Simulation summary

HfTi2MoN4 [P3m1], at 4.5 GPa by GGA-PBEsol -> density of states within about 0.2 eV of the Fermi energy 0.553 states/eV per atom
Cs4Si3S3 [Fmm2] by PET-OMAD-S (machine-learned potential) -> mean atomic volume 34 Å³ per atom
La2ScLuO6 [Pm], -1% uniaxial strain parallel to [001] by GGA-PBE -> energy relative to the unstrained structure 0.595 meV per atom, uniaxial stress σ (positive in tension) -1.180 GPa
KI [Fm-3m], -0.5% uniaxial strain along [110] by GGA-PBEsol (remark: without LO-TO splitting) -> highest Γ-point phonon frequency 100 cm⁻¹ [lab value: KI (Fm-3m): highest zone-centre phonon = 101 cm⁻¹ (film, far-infrared transmission)]
Al5GaN6 [P31m], -4.5% uniaxial strain along [0001], other dimensions held by GGA-PBEsol -> avg. NN distance r_NN 1.870 Å, minimum first-shell coordination distance d_min of Al 1.862 Å, first-shell Al bond distance (max.) 1.874 Å
RuBi2FeO6 [C2/m] by GGA-PBEsol -> calculated band gap 0.0 eV
Zn2SeTe [P-4m2] by MACE-MPA-0+D3(BJ) (machine-learned potential) -> mean atomic volume 26 Å³ per atom
CoAsP [P2_1], ε_biax = -2.4% in the (001) plane by PET-OMat-S (machine-learned potential) -> energy relative to the unstrained structure 18.83 meV per atom, average in-plane stress (σ_xx + σ_yy)/2 (tensile > 0) -9.003 GPa
MnTi2O4 [Fd-3m], ε = +1.5% along [110], all other strain components zero by BLYP -> net magnetic moment μ 0.5 μB/atom
Pb3Si7 [R3m] by PET-MAD-S 1.6 (machine-learned potential) -> E_form 0.4 eV per atom
YCrO3 [Pnma], +1.2% shear, axes [100] and [001] by PBE+U (remark: not the ground state) -> net magnetic moment μ 0.6 μB/atom
In2TeSe, freestanding sheet by GGA-PBEsol (remark: doubtful) -> electron affinity χ 4.2 eV
Na2MnNiO4 [I-4m2], ε_biax = -1.6% in the (100) plane by PET-OMat-S (machine-learned potential) -> energy relative to the unstrained structure 3.597 meV per atom, average in-plane stress (σ_xx + σ_yy)/2 (tensile > 0) -3.575 GPa
MnFeTe2 [P-3m1] by RPBE -> ⟨v_F⟩ 1.853 10⁵ m/s, highest spin moment of any atom 4.228 Bohr magnetons
Cd4SSeTe2 [P3m1], -1% uniaxial strain along [0001] by Stillinger-Weber (force field) -> mean atomic volume 30 Å³ per atom
Pt3PdGeSi3 [Pm] by PET-OMAD-S (machine-learned potential) -> lowest q = 0 optical phonon frequency ν_opt (minus sign if imaginary) 32.75 cm⁻¹
B11 TiAg by EAM (force field) -> mean atomic volume 18 Å³ per atom [lab value: TiAg (P4/mmm): volume = 17.17 Å³/atom (diffraction)]
klockmannite CuSe [P6_3/mmc] by PBE+D2 -> density of states within about 0.4 eV of the Fermi energy 0.330 states/eV per atom
Tl4V2O7 [P-3m1], -1% uniaxial strain parallel to [1-100] by PW91 (remark: doubtful) -> average electron effective mass 1.26 m₀
NiAs-type PtSn, -1% uniaxial strain parallel to [0001] by LAK -> density of states within about 0.2 eV of the Fermi energy 0.334 states/eV per atom, ⟨v_F⟩ 10.93 10⁵ m/s
CdZnF4 [I4_1/a] by GGA-PBE -> average electron effective mass 0.40 m₀
CsRbSnF6 [P-3m1], P-3m1 order with 100% unlike pairs by MS2 (remark: doubtful: it includes the strain energy of another functional's geometry) -> E_form -2.8 eV per atom
W3MoO12 [P4mm], ε_biax = +2% in the (001) plane by WC (remark: doubtful: the gap is so narrow that the bands may be crossed or inverted) -> calculated minimum direct band gap 0.127 eV
Ru2Ge3 [P-3m1] by GGA-PBE -> density of states within about 0.2 eV of the Fermi energy 0.531 states/eV per atom, ħω_p (directional average) 4.201 eV, intraband plasma frequency ω_p (E ∥ ab) 4.818 eV, c-axis unscreened plasma energy 2.556 eV, direction-averaged resistivity scaling figure of merit (ρ_0λ) 13.69 10⁻¹⁶ Ω m², ab-plane ρ × λ 10.65 10⁻¹⁶ Ω m²
Li2TaNbO6 [Pmm2] by MACE-MPA-0+D3(BJ) (machine-learned potential) (remark: without LO-TO splitting) -> highest Γ-point phonon frequency 863 cm⁻¹
NaAu3S2 [C2/m] by GGA-PBE -> mean atomic volume 25 Å³ per atom
LiAuF6 [R-3], +1.6% biaxial strain in the (0001) plane by LDA -> mean atomic volume 11 Å³ per atom
ScInAlN3 [P3m1], +0.75% uniaxial strain along [11-20] by GGA-PBEsol -> mean atomic volume 11 Å³ per atom
spinel Hf3N4 by GGA-PBE -> calculated minimum direct band gap 1.125 eV [lab value: Hf3N4 (I-43d): band gap = 1.8 eV (at an unstated temperature, by x-ray absorption and emission)]
Cu5Sn3 [P-6m2] by GGA-PBE -> E_form 0.1 eV per atom
HfMoSe3Te [P3m1], +3.38% shear, axes [11-20] and [0001] by rSCAN -> density of states within about 0.2 eV of the Fermi energy 0.284 states/eV per atom
TaVCo6 [P-6m2], 8 GPa by MS2 -> density of states within about 0.2 eV of the Fermi energy 0.677 states/eV per atom